Calculated properties

Experiment gives AcBr3 (P63/m) a volume of 33.06 Å³/atom (diffraction). Calculations on AcBr$_{3}$ [P6$_{3}$/m] with r2SCAN+rVV10 yield a volume of 33.3 Å³/atom. Calculations on YAu$_{2}$Al [P6$_{3}$/mmc] with GGA-PBE yield a volume of 20.4 Å³/atom. Calculations on CuIn$_{2}$Se$_{4}$ [I$\bar{4}$] with r2SCAN+rVV10 yield a volume of 25.8 Å³/atom. With r2SCAN+rVV10, we obtain for Lu$_{2}$SnTe$_{4}$ [Fd$\bar{3}$m] a volume of 36.2 Å³/atom. Measurements on Cs2S (Pnma) find a volume of 39.93 Å³/atom (diffraction). With r2SCAN+rVV10, we obtain for Cs2S [P-3m1] a volume of 44.0 Å³/atom. With r²SCAN, we obtain for Li$_{3}$NiIr$_{3}$Si [R$\bar{3}$m] a volume of 11.7 Å³/atom. Calculations on WGeSi [I4mm] with r²SCAN yield a volume of 14.2 Å³/atom. With r²SCAN, we obtain for ZrAsS [Immm] a volume of 19.3 Å³/atom. Calculations on NbCoSi [Pnma] with r²SCAN yield a volume of 13.2 Å³/atom. Calculations on CuNi$_{2}$O$_{4}$ [Cmmm] with r²SCAN yield a volume of 9.6 Å³/atom. Measurements on LaRh3B2 (P6/mmm) find a volume of 13.63 Å³/atom (diffraction). With r2SCAN+rVV10, we obtain for LaRh$_{3}$B$_{2}$ [P6/mmm] a volume of 13.5 Å³/atom. With r²SCAN, we obtain for Zr$_{5}$Si$_{3}$S [P6$_{3}$/mcm] a volume of 18.3 Å³/atom. Calculations on LiRu$_{2}$Sn [Fm$\bar{3}$m] with r²SCAN yield a volume of 14.7 Å³/atom. With r²SCAN, we obtain for CoPdAs [P4/nmm] a volume of 13.7 Å³/atom. With r2SCAN+D4, we obtain for Li4ZnO3 [I-4m2] a volume of 8.9 Å³/atom. With r2SCAN+rVV10, we obtain for K$_{2}$In$_{2}$Al$_{3}$F$_{13}$ [C2/m] a volume of 14.4 Å³/atom. When Ca3GeN (Pm-3m) is measured, the volume is 21.53 Å³/atom (diffraction). Calculations on antiperovskite Ca$_{3}$GeN with GGA-PBEsol yield a volume of 21.5 Å³/atom. With r2SCAN+D4, we obtain for I-Cu2WS4 [I-42m] a volume of 21.2 Å³/atom. With rev-vdW-DF2, we obtain for HfOsTe [F$\bar{4}$3m] a volume of 20.9 Å³/atom. Calculations on CaPb$_{2}$AuO$_{6}$ [Cmmm] with GGA-PBEsol yield a volume of 14.7 Å³/atom. Calculations on Mo$_{2}$O$_{6}$·H$_{2}$O [Cmc2$_{1}$] with r2SCAN+rVV10 yield a volume of 11.9 Å³/atom. Calculations on RaBrF [P4/nmm] with r²SCAN yield a volume of 27.6 Å³/atom. Calculations on PdCuAuZn [Pmmm] with GGA-PBEsol yield a volume of 14.0 Å³/atom. With vdW-DF3-opt2, we obtain for Hf$_{2}$Ta$_{3}$Se$_{2}$ [I4/mmm] a volume of 19.4 Å³/atom. With r²SCAN, we obtain for KP$_{3}$S$_{2}$ [P2$_{1}$/m] a volume of 25.8 Å³/atom. With r²SCAN, we obtain for YScSb$_{2}$ [R$\bar{3}$m] a volume of 27.6 Å³/atom. When Ir6Sn5B2 (P-62m) is measured, the volume is 16.18 Å³/atom (diffraction). With r2SCAN+rVV10, we obtain for Ir$_{6}$Sn$_{5}$B$_{2}$ [P$\bar{6}$2m] a volume of 16.4 Å³/atom. Calculations on LiCaSnN [I4mm] with r²SCAN yield a volume of 17.4 Å³/atom. In experiments on BaZnSi (P63/mmc), the volume is 26.90 Å³/atom (diffraction). Calculations on BaZnSi [P6$_{3}$/mmc] with r2SCAN+rVV10 yield a volume of 26.5 Å³/atom. Calculations on Ca$_{3}$SnS$_{4}$ [Pm$\bar{3}$m] with HSE yield a volume of 23.6 Å³/atom. With r2SCAN+rVV10, we obtain for ordered PbBr$_{0.5}$Cl$_{1.5}$ [R3m] a volume of 29.3 Å³/atom. Calculations on double perovskite Ba$_{2}$InTaO$_{6}$ with r²SCAN yield a volume of 14.3 Å³/atom.